DFT results

barium chromium oxide (Ba5Cr2O7) (Immm)
functional: DFT-r2SCAN
density: 5.99 g/cm³
energy above competing phases: 5 meV/atom
cohesive energy: 5.23 eV/atom

GaTi4Ge2AsO16 (Pmma)
functional: DFT-r2SCAN
magnetic moment: 0.00 μB/atom

NaBa2La5Zn16Al8 (P4/mmm)
functional: r²SCAN+rVV10
mean surface energy of the equilibrium shape: 0.62 J/m²
share of the equilibrium shape on its main form of face: 63 %
flatness of the equilibrium shape: 3.61
elongation of the equilibrium shape: 1
sphericity of the equilibrium shape: 0.71
formation energy of a 5 nm particle: -0.263 eV per atom

tungsten molybdenum oxide (WMoO6) (P21/c)
functional: r²SCAN+rVV10
magnetic moment: 0.00 μB/atom

SeO2 (P212121)
functional: r²SCAN+rVV10
formation energy: -0.70 eV/atom
expt.: SeO2 (tetragonal, P42/mbc): formation enthalpy -225.4 kJ/mol (298.15 K)

manganese gold sulfide (MnAuS2) (P63/mmc)
functional: DFT-r2SCAN
largest atomic moment: 3.84 μB
magnetisation: 0.58 T
size of the spin polarisation at Fermi level: 100 %
lead of parallel spins over the best other order: 9 meV per magnetic atom

Ca(BF4)2 (calcium tetrafluoroborate) (P4/nnc)
functional: DFT-r2SCAN
bulk modulus: 25 GPa

GaAl3Sb2As2 (P-4m2), interstitial H
functional: r²SCAN+rVV10, against HSE06's band edges
defect's donor level, below the conduction-band bottom: 1.17 eV
defect's acceptor level, above the valence-band top: 0.38 eV
defect's deepest level, from the nearer band edge: 0.38 eV
formation energy of interstitial H⁺ at the valence-band top: 1.48 eV

NaLa2SbO6 (P21/c)
functional: r²SCAN+U
shear modulus: 55 GPa
Young's modulus: 140 GPa

titanium iridium carbide (Ti4Ir2C3) (P-3m1)
functional: DFT-r2SCAN
density: 9.55 g/cm³
cohesive energy: 6.93 eV/atom
states at Fermi level: 0.277 per eV per atom

Cs2Ir2Cu4P5 (I4/mmm)
functional: DFT-PBEsol
shear modulus: 38 GPa
Young's modulus: 95 GPa

CsLaCo2Ni2As4 (P-4m2)
functional: DFT-r2SCAN
bulk modulus: 60 GPa

Li4Be4Sb3As (I-42m)
functional: DFT-r2SCAN
formation energy: -0.37 eV/atom

Cd2V2O7 (cadmium pyrovanadate) (I41md), (111) surface plane
functional: r²SCAN+U
remark: may be polar
surface energy: 0.99 J/m2

Li2GeSe3 (Cmc21)
functional: r²SCAN+rVV10, without spin-orbit coupling, over all directions
electron effective mass: 0.70 m_e

Hf-Os-Ag compound Hf12Os9Ag5 (Cmmm)
functional: DFT-r2SCAN
shear modulus: 78 GPa
Young's modulus: 204 GPa

tantalum oxide (Ta19O20) (Cmmm)
functional: DFT-r2SCAN
magnetic moment: 0.00 μB/atom

CuAlTe2 (I-42d)
functional: r²SCAN+rVV10
calculated least direct gap: 1.70 eV
expt.: band gap 2.06 eV (approximate)

BaLaSiN3 (Cmce)
functional: DFT-r2SCAN
formation energy: -1.45 eV/atom

K3CaY3Sc6Ni6Bi8Se3 (P3m1)
functional: r²SCAN+rVV10
flatness of the equilibrium shape: 4.84
share of the equilibrium shape on its main form of face: 72 %
mean surface energy of the equilibrium shape: 0.42 J/m²
formation energy of a 5 nm particle: -0.846 eV per atom
sphericity of the equilibrium shape: 0.62

(0001) Pd2Te3Se surface (P63mc)
functional: DFT-r2SCAN
surface energy: 0.14 J/m2

Y4V3SiO16 (P-4m2)
functional: r²SCAN+U
shear modulus: 51 GPa
Young's modulus: 137 GPa

manganese iron silicide (Mn3Fe9Si4) (Amm2)
functional: DFT-r2SCAN
magnetic moment: 1.87 μB/atom
expt.: Fe2.25Mn0.75Si (alloy, Fm-3m): saturation moment per atom 0.65 μB (saturation magnetization)

KZr2O2N (P-6m2)
functional: DFT-r2SCAN
density: 5.50 g/cm³
energy above competing phases: 51 meV/atom
cohesive energy: 6.25 eV/atom
states at Fermi level: 0.01 per eV per atom